Calculations on the (11-20) surface of LiNbO3-type LiOsO3 (space group R3c) (10.1 Å film) with SevenNet-0 (machine-learned potential) yield a surface energy of 0.93 J/m2. Calculations on a neutral native tin interstitial in ordered Sn0.25Ge0.75 (space group Pmn21) (32-atom cell, Sn-rich) with PBEsol+D3 (remark: doubtful: it includes the strain energy of another functional's geometry) yield a formation energy of 1.89 eV. Calculations on ZrSnGeSiO8 (space group Pm) with PBEsol yield a transverse speed of sound in a polycrystal of 4.404 km/s and an elastic Debye temperature of 666.9 K. With r2SCAN, we obtain for the (100) surface of LaSH (space group P4/nmm) (12.2 Å film) an ionization potential of 4.01 eV. With PBEsol, we obtain for antimony at the germanium position in ordered Ge0.5Si0.5O2 (space group I-4) (1 in 5) a computed widest gap near the Fermi level of 2.405 eV and a computed gap between filled and empty levels of 0.620 eV. As measured, undoped Si3N4 (P31c) has an optical gap of 5.6 eV (powder, diffuse reflectance edge). With PBE, we obtain for a neutral native nitrogen interstitial in alpha-Si3N4 (28-atom cell) a computed widest gap near the Fermi level of 2.598 eV and a computed gap between filled and empty levels of 0.626 eV. With SCAN, we obtain for Br2 Cd1 Cl2 Zn1 (space group Cm) (remark: doubtful: it includes the strain energy of another functional's geometry) a formation energy of -1.19 eV/atom. With PBEsol, we obtain for gallium at the tin position in zinc-blende Sn0.5Ge0.5 (1 in 16) a substitution energy of -0.03 eV. With PBE, we obtain for the (0 1 0) face of As2 Co1 Fe1 (space group Pmn21) (10.4 Å film) (remark: doubtful) a work function of 4.66 eV. With MS2, we obtain for the (10-10) face of Al1 K1 Mo2 O8 (space group P-3m1) (9.7 Å film) (remark: doubtful: it includes the strain energy of another functional's geometry) a surface energy of 2.14 J/m2. With r2SCAN, we obtain for a neutral copper-on-niobium antisite defect in Al1 Cu1 Nb1 Ru1 (space group Pmmm) (32-atom cell) a density of states within about 0.4 eV of the Fermi level of 0.469 states/eV per atom. With r2SCAN, we obtain for ordered Na0.75Li0.25H (space group Pm-3m) a hole mass (harmonic mean over directions) of 1.070 m_e, a shear modulus (Hill average) of 24.31 GPa, a Young's modulus (Hill average) of 55.78 GPa and a highest zone-centre vibration of the computed cell of 946.9 cm⁻¹. With PBE+D3(BJ), we obtain for Al3 As2 Ga3 P1 Sb3 (space group P31m) a computed band gap of 0.32 eV. With PBE, we obtain for Pt (space group Fm-3m) (remark: doubtful) a density of states within about 0.4 eV of the Fermi level of 1.478 states/eV per atom. Calculations on Co2 Ni1 V1 (space group R-3m) with SevenNet-0 (machine-learned potential) yield a formation energy of -0.20 eV/atom. Calculations on As1 Mn1 O4 (space group Cmcm) with PBE yield a density of states within about 0.4 eV of the Fermi level of 0.143 states/eV per atom and a largest spin moment on one atom of 3.642 μB. Calculations on arsenic at the sulfur position in Mo1 S2 Se2 Ta1 (space group P-6m2) (1 in 8) with PBE+D3(BJ) yield a density of states within about 0.4 eV of the Fermi level of 0.452 states/eV per atom. With PBE, we obtain for the (11-20) face of ordered PbSe0.5Te0.5 (space group R-3m) (8.9 Å film) an ionization potential of 4.70 eV. Calculations on Cl substituting for I (next to 3 Mn) in PbMnI4 (space group R-3m) (1 in 16) with LDA yield a net spin moment of the cell of 20 μB and a largest spin moment on one atom of 4.783 μB. With B3LYP, we obtain for a neutral rhodium-on-scandium antisite defect in B2 ScRh (32-atom cell) (remark: doubtful: the moment doesn't fit the electron count, so bands are partly filled on this k-mesh) a computed gap between filled and empty levels of 0.000 eV, a net spin moment of the cell of 1.501 μB and a largest spin moment on one atom of 0.967 μB. Measurements on SiO2 (amorphous) find an ionisation energy of 9.4 eV. With r2SCAN, we obtain for the (0 0 1) face of low cristobalite (SiO2) (7.1 Å film) an ionization potential of 8.44 eV. With r2SCAN, we obtain for a sheet of In2GaTe4 (space group P3m1) (1 layer) a density of states within about 0.2 eV of the Fermi level of 0.499 states/eV per atom. With PBE, we obtain for magnesium at the aluminum position (6-fold site) in Al2 N6 Sc3 Y1 (space group C2) (1 in 6) a lattice constant a of 5.435 Å, a lattice constant b of 9.658 Å, a lattice constant c of 5.441 Å, a mean distance from the doped site to its 6 nearest neighbours of 2.300 Å and a change in volume per atom of 0.234 %. Calculations on the (001) surface of WNi4 (space group I4/m) (7.1 Å film) with PBE yield a mean distance to the nearest neighbour of 2.457 Å, a distance between the film's outermost nuclei of 5.260 Å and a shortest distance between two atoms of 2.440 Å.